Within DD-PBE0, monoclinic Si3CS8 in C2, No. 5 is found to have a theoretical band-gap energy of 3.8 eV.
Sc5Sb4S in I4/mmm was studied in DFT (LDA), where its theoretical band-gap energy equals 0.0 eV.
In experiments on PuB2C (R-3m), the band gap is 0 eV (a metal, no gap). rhombohedral PuB2C in R-3m, No. 166 was studied in hybrid DFT (HSE06), where its theoretical band-gap energy equals 0.0 eV.
Within r2SCAN+D3(BJ), C2H6S2 in P212121 (+1.5% shear strain between [100] and [010]) is found to have a theoretical band-gap energy of 4.4 eV.
MgGaF5 in C2/c was studied in hybrid DFT (HSE06), where its theoretical band-gap energy equals 7.8 eV.
Within hybrid DFT (HSE06), CoFe5 in Amm2 (+2.4% uniaxial strain along [100]) is found to have a theoretical band-gap energy of 0.0 eV.
monoclinic C7H6Cl4N2O2 in Cc, No. 9 (at 2 GPa) was studied in r2SCAN+D3(BJ), where its theoretical band-gap energy equals 2.9 eV.
Pb3STe2 in Immm (+3% biaxial strain in the (010) plane) was studied in GLLB-SC, where its theoretical band-gap energy equals 1.2 eV.
monoclinic Ag2InBi2 in P21/m, No. 11 was studied in WC, where its theoretical band-gap energy equals 0.0 eV.
Measurements on unstrained NbN (δ, cubic, Fm-3m) find a band gap of 0 eV (a metal, no gap). WC-type NbN ([0001]–[11-20] shear strain: +4.5%) was studied in DFT (r2SCAN), where its theoretical band-gap energy equals 0.0 eV.
Al4ZrGeS10 in Amm2 (+0.5% biaxial strain in the (100) plane) was studied in MN12-SX, where its theoretical band-gap energy equals 1.2 eV.
3R-TaS2 in R3m (+1% biaxial strain in the (0001) plane, other dimensions held) was studied in DFT (LDA), where its theoretical band-gap energy equals 0.0 eV.
Within hybrid DFT (HSE06), Na3Cu3As2Se2S6 in P1 (on the lattice of Na3Cu3P2Se2S6) is found to have a theoretical band-gap energy of 2.0 eV.
Tl4SSe in C2/m (-2.4% biaxial strain in the (010) plane, other dimensions held) was studied in HSE03, where its theoretical band-gap energy equals 0.0 eV.
Within DFT (LDA), HfNi2Si2 in I4/mmm (+0.75% uniaxial strain along [100]) is found to have a theoretical band-gap energy of 0.0 eV.
Within MVS, rhombohedral Bi3SbTe6 in R-3m, No. 166 (at 4 GPa) is found to have a theoretical band-gap energy of 0.5 eV.
Within hybrid DFT (HSE06), tetragonal Ba2TlSbO6 in P4/mmm, No. 123 is found to have a theoretical band-gap energy of 0.0 eV.
Within HSEsol, Ag8Cu in P-3m1 is found to have a theoretical band-gap energy of 0.0 eV.
monoclinic Cu3Rh2PtNi2 in Cm, No. 8 was studied in DFT (r2SCAN), where its theoretical band-gap energy equals 0.0 eV.
As measured, Ga2AlN3 (alloy, P63mc) has a band gap of 4.09 eV (film, photoluminescence peak). trigonal Ga2AlN3 in P3m1, No. 156 (biaxial ε∥ = +2%, (0001) plane) was studied in evGW0@r2SCAN, where its theoretical band-gap energy equals 4.0 eV.
Within DFT (PBEsol), trigonal V3FeAl2C2 in P3m1, No. 156 is found to have a theoretical band-gap energy of 0.0 eV.
Experimentally, unstrained HfS3 (ZrSe3 type, P21/m) has an optical gap of 1.95 eV (diffuse reflectance spectroscopy). monoclinic HfS3 in P21/m, No. 11 (+0.5% strain applied along the [010] axis) was studied in SCAN0, where its theoretical band-gap energy equals 2.9 eV.
orthorhombic C5H3Br2N in Fmm2, No. 42 was studied in BEEF-vdW, where its theoretical band-gap energy equals 3.6 eV.
monoclinic Cs2HfO3 in P21/c, No. 14 was studied in hybrid DFT (HSE06), where its theoretical band-gap energy equals 4.5 eV.
monoclinic ordered Mg0.25Zn0.75Se in Cc, No. 9 was studied in HSEsol, where its theoretical band-gap energy equals 2.5 eV.
Within TASK, monoclinic Hf4ZrTiN4O6 in Cm, No. 8 (at 6 GPa) is found to have a theoretical band-gap energy of 3.0 eV.
In3GaAl4SbAs7 in Pm (+3.6% biaxial strain in the (100) plane, other dimensions held) was studied in hybrid DFT (HSE06), where its theoretical band-gap energy equals 0.5 eV.
Within DFT (PBEsol), tetragonal Ga3B2Sb5 in I-4m2, No. 119 is found to have a theoretical band-gap energy of 0.0 eV.
orthorhombic LaCu2BiO2Se2 in Cmm2, No. 35 (in the unit cell of LaCu2BiO2Te2) was studied in M05, where its theoretical band-gap energy equals 2.1 eV.
hexagonal PuNi5 in P6/mmm, No. 191 was studied in PBEsol+SOC (remark: doubtful), where its theoretical band-gap energy equals 0.0 eV.
MnPd6In in Cmmm was studied in EV93, where its theoretical band-gap energy equals 0.0 eV.
Ti8W in I4/mmm was studied in DFT (PBEsol), where its theoretical band-gap energy equals 0.0 eV.